Calculated properties

Q: What does DFT (PBEsol) give for monoclinic ordered PdGe0.5Si0.5 in P2_1/m?
A: The mean atomic volume is 15.2 Å³ per atom.

Q: What does Stillinger-Weber (force field) give for trigonal ordered Cd0.5Zn0.5S in P3m1?
A: The mean atomic volume is 22.2 Å³ per atom.

Q: What does r2SCAN meta-GGA give for CdHg3Se4 in P-43m (-1% biaxial strain in the (001) plane)?
A: The mean atomic volume is 29.4 Å³ per atom.

Task: estimate the PBE+D3(BJ) result for cubic ordered GaAs0.75P0.25 in P-43m.
Answer: mean atomic volume 22.4 Å³ per atom

Task: estimate the PET-OMat-S (machine-learned potential) result for body-centered cubic Nb.
Answer: mean atomic volume 18.3 Å³ per atom
Experiment gives Nb (Im-3m) a volume of 18.07 Å³/atom (diffraction).

Task: estimate the SevenNet-l3i5+D3(BJ) (machine-learned potential) result for LuSi2NbO8 in I-4m2.
Answer: mean atomic volume 10.9 Å³ per atom

Task: estimate the DFT (PBEsol) result for CuPt-type GaAs0.5Sb0.5.
Answer: mean atomic volume 25.6 Å³ per atom

Q: What does DFT (PBEsol) give for tetragonal ordered Sn0.5Ge0.5Se0.75Te0.25 in P4/mmm (at 2 GPa)?
A: The mean atomic volume is 24.4 Å³ per atom.

Q: What does SCAN give for trigonal LaLuO3 in P3m1 (-2.4% biaxial strain in the (0001) plane)?
A: The mean atomic volume is 14.0 Å³ per atom.

Q: What does DFT-LDA give for LaNiSi in I41md?
A: The mean atomic volume is 19.2 Å³ per atom.

Task: estimate the DFT (PBEsol) result for tetragonal CaNb2O6Pb in P4mm.
Answer: mean atomic volume 13.0 Å³ per atom

Q: What does r2SCAN meta-GGA give for monoclinic PdSi4Ti3 in Pm?
A: The mean atomic volume is 14.8 Å³ per atom.

Task: estimate the DFT (PBE) result for half-Heusler LiPZn.
Answer: mean atomic volume 15.9 Å³ per atom
Experiment gives it a volume of 16.08 Å³/atom (diffraction).

Q: What does DFT (PBE) give for orthorhombic LiO3Ta in Pnma?
A: The mean atomic volume is 10.7 Å³ per atom.
As measured, LiO3Ta (R3c) has a volume of 10.57 Å³/atom (293 K, diffraction).

Q: What does DFT (PBE) give for orthorhombic HfO6Pb2Sn in Pmm2?
A: The mean atomic volume is 14.5 Å³ per atom.

Q: What does DFT (PBE) give for monoclinic GeO6Zr2 in C2 (+1.5% uniaxial strain along [001])?
A: The mean atomic volume is 21.8 Å³ per atom.